At the GGA-PBE level, Al₄Ga₃BN₈ [#6] shows a crystallographic density Dx of 4.367 g cm⁻³, an average nearest-neighbor distance of 1.826 Å, an a-axis lattice constant of 5.371 Å, a cell length b of 3.111 Å, a c of 10.01 Å and a lattice angle β of the conventional cell of 90.42 degrees.
According to GGA-PBEsol, Pt₂CoNiSi₄ [#6] has a crystallographic density Dx of 9.727 g cm⁻³, an average nearest-neighbor distance of 2.315 Å, an a-axis lattice constant of 5.264 Å, a cell length b of 3.454 Å, a c of 5.823 Å and a lattice angle β of the conventional cell of 90.52 degrees.
At the r²SCAN level, KCdI₃ [#221] shows a crystallographic density Dx of 4.214 g cm⁻³, an average nearest-neighbor distance of 3.217 Å, an a-axis lattice constant of 5.941 Å and an average nearest-neighbor distance at the 6-coordinate Cd site of 2.971 Å.
At the GGA-PBEsol level, LaYO3 [R3c] shows a crystallographic density Dx of 5.947 g cm⁻³, an average nearest-neighbor distance of 2.255 Å, an a-axis lattice constant of 5.969 Å, a c of 14.98 Å and an average nearest-neighbor distance at the 6-coordinate La site of 2.449 Å.
At the GGA-PBE level, trigonal magnesium antimonide shows a crystallographic density Dx of 3.948 g cm⁻³, an average nearest-neighbor distance of 2.904 Å, an a-axis lattice constant of 4.599 Å, a c of 7.265 Å and an average nearest-neighbor distance at the 7-coordinate Sb site of 2.981 Å. Experiment gives it a density of 3.99 g/cm³ (hexagonal, 298 K) and a = 4.568, c = 7.229 Å (α).
At the GGA-PBEsol level, ordered Si₀.₅Ge₀.₅O₂ [#65] shows a crystallographic density Dx of 5.286 g cm⁻³, an average nearest-neighbor distance of 1.809 Å, an a-axis lattice constant of 6.062 Å, a cell length b of 6.129 Å, a c of 2.785 Å and an average nearest-neighbor distance at the 6-coordinate Ge site of 1.881 Å.
At the PBE+D3(BJ) level, InB₃N₄ [#44] shows a crystallographic density Dx of 3.654 g cm⁻³, an average nearest-neighbor distance of 1.547 Å, an a-axis lattice constant of 2.580 Å, a cell length b of 32.80 Å, a c of 4.367 Å and an average nearest-neighbor distance at the 3-coordinate In site of 2.229 Å.
At the GGA-PBEsol level, defect chalcopyrite cadmium gallium telluride shows a crystallographic density Dx of 5.763 g cm⁻³, an average nearest-neighbor distance of 2.658 Å, an a-axis lattice constant of 6.103 Å, a c of 11.79 Å and an average nearest-neighbor distance at the 3-coordinate Te site of 2.694 Å. As measured, CdGa2Te4 (I-4) has a density of 5.77 g/cm³ (defect chalcopyrite) and a = 6.093, c = 11.81 Å (defect chalcopyrite, 298 K).
At the GGA-PBE level, Ti₂ZrNbSi₄ [#6] shows a crystallographic density Dx of 5.173 g cm⁻³, an average nearest-neighbor distance of 2.521 Å, an a-axis lattice constant of 5.109 Å, a cell length b of 3.709 Å, a c of 6.645 Å and a lattice angle β of the conventional cell of 90.67 degrees.
According to GGA-PBEsol, Hf2ZrGeO8 [I-42m] has a crystallographic density Dx of 8.386 g cm⁻³, an average nearest-neighbor distance of 1.937 Å, an a-axis lattice constant of 4.973 Å, a c of 10.39 Å and an average nearest-neighbor distance at the 4-coordinate Ge site of 1.784 Å.
According to GGA-PBEsol, InGaPBi [#8] has a crystallographic density Dx of 6.279 g cm⁻³, an average nearest-neighbor distance of 2.506 Å, an a-axis lattice constant of 14.23 Å, a cell length b of 4.275 Å, a c of 12.29 Å and a lattice angle β of the conventional cell of 115.7 degrees.
At the GGA-PBE level, Al4AsN3 [P-43m] shows a crystallographic density Dx of 3.507 g cm⁻³, an average nearest-neighbor distance of 2.026 Å, an a-axis lattice constant of 4.740 Å and an average nearest-neighbor distance at the 4-coordinate N site of 1.992 Å.
According to GGA-PBE, NiMgZn2 [P4/mmm] has a crystallographic density Dx of 6.065 g cm⁻³, an average nearest-neighbor distance of 2.609 Å, an a-axis lattice constant of 3.124 Å, a c of 5.995 Å and an average nearest-neighbor distance at the 12-coordinate Mg site of 2.890 Å.
According to PBE+D3(BJ), TaReS₂Se₂ [#156] has a crystallographic density Dx of 8.553 g cm⁻³, an average nearest-neighbor distance of 2.467 Å, an a-axis lattice constant of 3.323 Å, a c of 11.96 Å and an average nearest-neighbor distance at the 6-coordinate Ta site of 2.521 Å.
According to r²SCAN, Pb₃HfZr₂S₉ [#65] has a crystallographic density Dx of 5.580 g cm⁻³, an average nearest-neighbor distance of 2.574 Å, an a-axis lattice constant of 7.017 Å, a cell length b of 21.89 Å, a c of 4.926 Å and an average nearest-neighbor distance at the 6-coordinate Zr site of 2.528 Å.
According to GGA-PBEsol, Sr2CrReO6 [Fm-3m] (-1.2% biaxial strain in the (110) plane) (remark: doubtful) has a crystallographic density Dx of 7.428 g cm⁻³, an average nearest-neighbor distance of 2.060 Å, a shortest center-to-vertex distance in the Cr coordination polyhedron of 1.879 Å, a d_max from Cr to its first coordination shell of 1.907 Å and a strain component in the direction normal to (110) of 1.127 %.
At the GGA-PBEsol level, ScPtSn₂ [#123] shows a crystallographic density Dx of 10.15 g cm⁻³, an average nearest-neighbor distance of 2.989 Å, an a-axis lattice constant of 4.382 Å, a c of 4.068 Å and an average nearest-neighbor distance at the 12-coordinate Sc site of 3.026 Å.
At the GGA-PBEsol level, Zr₂HfCN₂ [#139] shows a crystallographic density Dx of 9.282 g cm⁻³, an average nearest-neighbor distance of 2.276 Å, an a-axis lattice constant of 3.231 Å, a c of 13.74 Å and an average nearest-neighbor distance at the 6-coordinate Zr site of 2.288 Å.
At the GGA-PBEsol level, C15 HfMo₂ shows a crystallographic density Dx of 11.69 g cm⁻³, an average nearest-neighbor distance of 2.802 Å, an a-axis lattice constant of 7.494 Å and an average nearest-neighbor distance at the 6-coordinate Mo site of 2.650 Å. Experimentally, it has a = 7.545 Å (diffraction). Experimentally, HfMo2 (phase not stated) has a density of 11.5 g/cm³ (approximate).
At the rVV10 level, GeBi2Ga2S7 [P-3m1] shows a crystallographic density Dx of 5.200 g cm⁻³, an average nearest-neighbor distance of 2.652 Å, an a-axis lattice constant of 3.844 Å, a c of 21.32 Å and a mean radius of the first coordination shell around the sulfur site of 2.735 Å.
According to GGA-PBEsol, NaLaSn₂O₆ [#123] has a crystallographic density Dx of 6.238 g cm⁻³, an average nearest-neighbor distance of 2.174 Å, an a-axis lattice constant of 4.018 Å, a c of 8.166 Å and an average nearest-neighbor distance at the 6-coordinate Sn site of 2.035 Å.
According to GGA-PBEsol, Sc₂InGaAl₂N₆ [#1] has a crystallographic density Dx of 5.566 g cm⁻³, an average nearest-neighbor distance of 2.080 Å, an a-axis lattice constant of 5.319 Å, a cell length b of 6.859 Å and a c of 6.867 Å.
At the rev-vdW-DF2 level, GeSe [F-43m] shows a crystallographic density Dx of 4.015 g cm⁻³, an average nearest-neighbor distance of 2.731 Å, an a-axis lattice constant of 6.306 Å and a shortest Ge–X distance (X any atom) of 2.731 Å. Experiment gives GeSe (Pnma) a density of 5.6 g/cm³.
At the GGA-PBE level, InAgO [Cmme] shows a crystallographic density Dx of 6.380 g cm⁻³, an average nearest-neighbor distance of 2.165 Å, an a-axis lattice constant of 6.422 Å, a cell length b of 8.469 Å, a c of 4.569 Å and an average nearest-neighbor distance at the 2-coordinate Ag site of 2.088 Å.